Within r2SCAN+rVV10, C$_4$H$_4$O$_3$N$_2$ in P$\bar{1}$ is found to have a V/N of 8.6 Å3/atom. Experimentally, C4H4O3N2 (P-1) has a volume of 9.08 Å³/atom (150 K, diffraction).
Al$_8$Ge in I4/mmm was studied in r²SCAN, where its ε$_2$ at 3 eV excluding the intraband (Drude) term equals 7.6 and its ε$_2$ at 5 eV excluding the intraband (Drude) term equals 1.5.
Zr$_3$Ni$_2$PdZn$_3$ in P$\bar{6}$2m was studied in r²SCAN, where its perceptual lightness L* equals 80, its redness (a*) equals -1, its b* (CIELAB color) equals 2 and its C* value in CIELAB color space equals 2.
LaCeBr$_5$ in P2$_1$/m was studied in r2SCAN+U, where its EFG V$_{zz}$ (La) equals 5.72 ×10²¹ V/m², its EFG asymmetry (La) equals 0.81, its unsigned quadrupole coupling constant (QCC) of La equals 28.5 MHz and its frequency of the uppermost La NQR line equals 5.67 MHz.
CaNi$_3$PdB in P6/mmm was studied in r²SCAN, where its Ni 3d orbital occupancy per atom equals 8.9, its occupied Ni 3d band center relative to the Fermi level equals -1.84 eV, its Pd 4d orbital occupancy per atom equals 9.5, its occupied Pd 4d band center relative to the Fermi level equals -2.79 eV, its B 2p orbital occupancy per atom equals 2.8 and its occupied B 2p band center relative to the Fermi level equals -4.27 eV.
Within r²SCAN, Ba$_2$Cu$_3$O$_5$ in Cmmm is found to have an elastic stiffness C11 of 217 GPa, an elastic stiffness C12 of 111 GPa, an elastic stiffness C13 of 47.5 GPa, an elastic stiffness C22 of 243 GPa, an elastic stiffness C23 of 52.4 GPa and an elastic stiffness C33 of 131 GPa.
LiRhH$_3$ in Pm$\bar{3}$m was studied in r²SCAN, where its average Li Bader charge equals 0.90 e, its average Rh Bader charge equals -0.03 e and its average H Bader charge equals -0.29 e.
La$_2$Rh$_5$Zn$_{12}$ in R$\bar{3}$m was studied in r²SCAN, where its lanthanum 5d density of states at the Fermi energy per eV per lanthanum atom equals 0.73, its lanthanum 4f density of states at the Fermi energy per eV per lanthanum atom equals 0.074, its rhodium 4d density of states at the Fermi energy per eV per rhodium atom equals 0.71 and its zinc 3d density of states at the Fermi energy per eV per zinc atom equals 0.013.